At the PBEsol level, Cs2NaTiCl6 (space group Fm-3m) (remark: doubtful: the average over energy may be far from the value at the Fermi level itself, and can even change the other way) shows a DOS near E$_{F}$ (about ±0.2 eV) of 0.733 states/eV per atom.
According to HSE06, Ag$_{2}$CuAl$_{2}$ (space group I4mm) has a DOS near E$_{F}$ (about ±0.2 eV) of 0.273 states/eV per atom.
At the r²SCAN level, PtMo$_{2}$Se$_{4}$Te$_{2}$ (space group P$\bar{6}$m2) shows a DOS near E$_{F}$ (about ±0.2 eV) of 0.240 states/eV per atom.
At the r2SCAN+SOC level, Ni3Ga (space group I4/mmm) shows a DOS near E$_{F}$ (about ±0.2 eV) of 1.240 states/eV per atom.
At the PBEsol level, Na$_{2}$CoNiO$_{4}$ (space group C2/m) shows a DOS near E$_{F}$ (about ±0.2 eV) of 0.356 states/eV per atom, a near-E$_{F}$ spin polarization of 98.81 % and a largest local spin magnetic moment μ$_{spin}$ of 0.813 μB.
At the LDA+SOC level, LiMgCoPb (space group F-43m) (on the lattice of LiMgPtPb) shows a DOS near E$_{F}$ (about ±0.2 eV) of 0.824 states/eV per atom, a largest local spin magnetic moment μ$_{spin}$ of 0.347 μB and a magnitude of the largest atomic orbital magnetic moment of 0.059 μB.
According to r²SCAN, Pt$_{7}$Sn (space group Fm$\bar{3}$m) has a DOS near E$_{F}$ (about ±0.2 eV) of 1.075 states/eV per atom, a Hill-averaged shear modulus G$_{H}$ of 51.14 GPa, a modulus of elasticity (Hill average) of 143.5 GPa, an elastic constant C$_{11}$ of 303.7 GPa, an elastic constant C$_{12}$ of 216.6 GPa and an elastic constant C$_{44}$ of 56.92 GPa.
At the PBEsol level, CaAgTe2 (space group P4/mmm) (on the lattice of CaAgSe2) shows a DOS near E$_{F}$ (about ±0.2 eV) of 0.391 states/eV per atom and an average Fermi velocity of 6.167 10⁵ m/s.
According to r2SCAN+SOC, InGa$_{2}$ (space group I4/mmm) has a DOS near E$_{F}$ (about ±0.2 eV) of 0.398 states/eV per atom and an average Fermi velocity of 14.00 10⁵ m/s.
At the HSE06 level, A15 V$_{3}$Pt (3 GPa) shows a DOS near E$_{F}$ (about ±0.2 eV) of 0.892 states/eV per atom.
At the WC level, ZrGa6 (space group Fm-3m) shows a DOS near E$_{F}$ (about ±0.2 eV) of 0.458 states/eV per atom.
According to LDA, Al$_{3}$S$_{4}$ (space group C2/m) has a DOS near E$_{F}$ (about ±0.2 eV) of 0.178 states/eV per atom.
At the LAK level, InGa$_{2}$AlP$_{2}$N$_{2}$ (space group P2) (+2% [010] uniaxial strain) shows a DOS near E$_{F}$ (about ±0.2 eV) of 0.040 states/eV per atom.
According to HSEsol, Sc$_{2}$GaSb (space group Cmcm) (-3.6% [001] uniaxial strain) has a DOS near E$_{F}$ (about ±0.2 eV) of 0.377 states/eV per atom, a strain energy E$_{s}$ of 10.82 meV/atom and a uniaxial normal stress (compression negative) of -3.597 GPa.
At the HSE06 level, WMo2Pt (space group Amm2) shows a DOS near E$_{F}$ (about ±0.2 eV) of 0.592 states/eV per atom.
According to r2SCAN+rVV10+SOC, copper germanium telluride (space group Imm2) (2 GPa) has a DOS near E$_{F}$ (about ±0.2 eV) of 0.133 states/eV per atom.
At the rMGGAC level, Hf$_{4}$SnC$_{2}$As (space group P$\bar{6}$m2) shows a DOS near E$_{F}$ (about ±0.2 eV) of 0.238 states/eV per atom.
At the HSE06 level, Ti$_{3}$Sn$_{2}$N$_{5}$ (space group C2/m) (under biaxial strain of -3% in the (010) plane) shows a DOS near E$_{F}$ (about ±0.2 eV) of 0.276 states/eV per atom.
According to mTASK, Co2InAg3Au4 (space group Amm2) (remark: not the ground state) has a DOS near E$_{F}$ (about ±0.2 eV) of 0.333 states/eV per atom, a near-E$_{F}$ spin polarization of -21.12 % and a largest local spin magnetic moment μ$_{spin}$ of 2.303 μB.
According to PBEsol, lanthanum carbide (space group Fm$\bar{3}$m) has a DOS near E$_{F}$ (about ±0.2 eV) of 0.885 states/eV per atom and an average Fermi velocity of 5.129 10⁵ m/s.
According to HSE06, Zr$_{2}$Te (space group Cmcm) (under biaxial strain of -3% in the (010) plane) has a DOS near E$_{F}$ (about ±0.2 eV) of 0.392 states/eV per atom, a strain energy E$_{s}$ of 25.31 meV/atom and an avg. in-plane stress (+ = tension) of -6.447 GPa.
According to r²SCAN, VCr$_{2}$ (space group P2$_{1}$/m) has a DOS near E$_{F}$ (about ±0.2 eV) of 0.601 states/eV per atom.
According to PBEsol+SOC, MgIrRuFeC (space group Pmmm) (remark: not the ground state) has a DOS near E$_{F}$ (about ±0.2 eV) of 0.881 states/eV per atom, a largest local spin magnetic moment μ$_{spin}$ of 2.128 μB and a magnitude of the largest atomic orbital magnetic moment of 0.074 μB.
According to PBEsol, Sc2PdZn (space group Fm-3m) has a DOS near E$_{F}$ (about ±0.2 eV) of 0.640 states/eV per atom, an average Fermi velocity of 4.540 10⁵ m/s, a Hill-averaged shear modulus G$_{H}$ of 41.39 GPa, a modulus of elasticity (Hill average) of 109.5 GPa, an elastic constant C$_{11}$ of 142.9 GPa and an elastic constant C$_{12}$ of 83.56 GPa.
According to HSE06, URhIn (space group P$\bar{6}$2m) (under biaxial strain of +0.5% in the (0001) plane) has a DOS near E$_{F}$ (about ±0.2 eV) of 0.641 states/eV per atom, a near-E$_{F}$ spin polarization of 10.37 % and a largest local spin magnetic moment μ$_{spin}$ of 2.073 μB.
At the HSE06 level, Fe$_{3}$Cu$_{4}$ (space group R3) shows a DOS near E$_{F}$ (about ±0.2 eV) of 0.285 states/eV per atom, a near-E$_{F}$ spin polarization of -26.98 % and a largest local spin magnetic moment μ$_{spin}$ of 3.118 μB.
According to PBEsol, Ta$_{7}$Ir (space group Im$\bar{3}$m) has a DOS near E$_{F}$ (about ±0.2 eV) of 0.890 states/eV per atom, a Hill-averaged shear modulus G$_{H}$ of 59.09 GPa, a modulus of elasticity (Hill average) of 163.2 GPa, an elastic constant C$_{11}$ of 328.5 GPa, an elastic constant C$_{12}$ of 179.0 GPa and an elastic constant C$_{44}$ of 50.45 GPa.
According to WC, mercuric telluride (space group P6$_{3}$/mmc) (0.5 GPa) has a DOS near E$_{F}$ (about ±0.2 eV) of 0.522 states/eV per atom.
At the HSE06 level, Sr$_{2}$NiCu (space group P6$_{3}$/mmc) shows a DOS near E$_{F}$ (about ±0.2 eV) of 0.650 states/eV per atom.
At the r2SCAN+rVV10 level, NbPt$_{2}$S$_{4}$Te$_{2}$ (space group C2/m) shows a DOS near E$_{F}$ (about ±0.2 eV) of 0.532 states/eV per atom.
At the HSE06 level, NbPd$_{2}$ (space group Immm) (under biaxial strain of +2.4% in the (001) plane) shows a DOS near E$_{F}$ (about ±0.2 eV) of 0.492 states/eV per atom, an average Fermi velocity of 6.517 10⁵ m/s, a strain energy E$_{s}$ of 19.64 meV/atom and an avg. in-plane stress (+ = tension) of 8.264 GPa.
According to TPSS, L10 FePt (space group P4/mmm) has a DOS near E$_{F}$ (about ±0.2 eV) of 0.616 states/eV per atom, an average Fermi velocity of 5.459 10⁵ m/s, a near-E$_{F}$ spin polarization of -42.43 % and a largest local spin magnetic moment μ$_{spin}$ of 3.059 μB. In experiments on it, the ordered moment is 2.8 μB (for Fe, by neutron diffraction, on a bulk sample).